compound	symmetry	case	functional	remark	result	experiment
cubic La3ThN4	No. 221	-	r²SCAN	-	volume 18.2 Å³/atom	-
orthorhombic LiBa3Ru2O9	No. 63	(001) slab	RPBE	-	DFT (RPBE) adsorption energy for H* -1.24 eV; RPBE-calculated adsorption energy E_ads for CH3 0.05 eV; H adsorption energy minus CH3 adsorption energy (RPBE) -1.29 eV	-
tetragonal ErAu2	No. 139	-	r²SCAN	-	density 15.36 g/cm³; energy above the convex hull of competing phases -78 meV/atom; DOS(EF) 0.32 per eV per atom	-
monoclinic Ca8Mg8SiO4(AsO4)7F8	No. 5	(100) slab	r²SCAN	-	specific surface energy 0.99 J m⁻²	-
monoclinic Zn16Si16Sb31O	No. 5	(100) slab	r²SCAN	-	specific surface energy 0.59 J m⁻²	-
MnP-type cobalt monoarsenide	-	-	r²SCAN	-	volume 13.2 Å³/atom	volume = 13.52 Å³/atom (diffraction)
monoclinic Pd5Te8Se2	No. 8	-	r2SCAN+rVV10	-	net spin moment 0.00 μB per atom	-
tetragonal Cu2InBSe4	No. 82	-	r²SCAN	-	density 5.73 g/cm³; energy above the convex hull of competing phases 51 meV/atom; cohesive energy 3.66 eV per atom	-
orthorhombic MgNiIr	No. 74	-	r²SCAN	-	density 10.54 g/cm³; energy above the convex hull of competing phases 15 meV/atom; cohesive energy 4.77 eV per atom; DOS(EF) 0.68 per eV per atom	-
orthorhombic Nb3SiN	No. 63	-	r2SCANh	-	volume 14.0 Å³/atom	-
Ca6BiO8	Fm-3m	(100) surface	r²SCAN	on the Ca4O3 side of (100), nearest to Ca and O	r2SCAN H2* dissociation barrier 0.39 eV; H2 dissociation barrier starting from the gas-phase molecule at the r2SCAN level 0.311 eV; ETS(H2 dissociation, r²SCAN) 0.31 eV	-
MgCoGa2	Cmcm	(170) surface, no spin	r²SCAN	-	WF 3.68 eV	-
trigonal Bi7GaGe8Te20	No. 156	-	r2SCAN+D4	-	ΔHf -0.14 eV per atom	-
TiTa2Fe8Al	P3m1	-	r²SCAN	-	ΔHf -0.14 eV per atom	-
rhombohedral MnCo2Ga4	No. 166	neutral Mn-site vacancy (V_Mn), Mn-rich	r²SCAN	-	E_form 1.02 eV	-
orthorhombic Mg2CdSe3	No. 36	-	HSE06	-	calculated minimum direct energy gap 2.98 eV; calculated Eg (with SOC) 2.85 eV	-
monoclinic samarium(III) oxide	-	-	r²SCAN	-	ΔHf -3.72 eV per atom	formation enthalpy = -437.9 kcal/mol, or -3.798 eV/atom (monoclinic, 298 K)
rhombohedral Zn2In2O5	No. 160	-	r²SCAN	-	calculated energy gap 1.31 eV	Zn2In2O5 (phase not stated): band gap = 2.9 eV (3.6e+20 carriers per cm³)
half-Heusler niobium iron antimonide	-	(111) slab, no spin	r2SCAN+rVV10	may be polar	specific surface energy 2.32 J m⁻²	-
FeIr4	I4/m	(120) surface	r²SCAN	-	specific surface energy 2.93 J m⁻²	-
orthorhombic Hg2BeTe3	No. 36	(310) slab	r²SCAN	-	specific surface energy 0.18 J m⁻²	-
rhombohedral LiSnTe2	No. 166	(10-14) slab	r²SCAN	-	WF 4.80 eV	-
trigonal FeGa2F9	No. 164	-	r2SCAN+rVV10	-	ΔHf -2.80 eV per atom	-
cubic Zn4Se3S	No. 215	-	HSE06	-	calculated minimum direct energy gap 2.64 eV	-
Nb6RuZn	P4/mmm	-	r²SCAN	-	calculated energy gap 0.00 eV	-
ZnIn2SeS3	P2/m	-	an optimally tuned hybrid with spin-orbit coupling	-	calculated energy gap 2.68 eV	-
ZrTa2C2	Immm	(011) surface	the study of adsorption in HSE06+D4 (starting from r2SCAN's structures)	-	energy change on oxygen adsorption using the HSE06 hybrid functional with Grimme's D4 dispersion -3.07 eV	-
BiTa3O9	P21/m	-	r²SCAN	-	ΔHf -2.78 eV per atom	-
hexagonal Ni2Si3	No. 194	-	LDA	-	ΔHf -0.51 eV per atom	-
monoclinic RhSe2Cl7	No. 14	Na substitutional on Rh (Na_Rh)	the study of a defect (r2SCAN+rVV10, against HSE06's band edges)	-	defect formation energy at mid-gap under the most favorable growth conditions 1.43 eV	-
tetragonal Ti2WSi2	No. 127	-	PBEsol	-	ΔHf -0.74 eV per atom	-
Fe5Ge2	R-3m	-	r²SCAN	-	net spin moment 1.75 μB per atom	-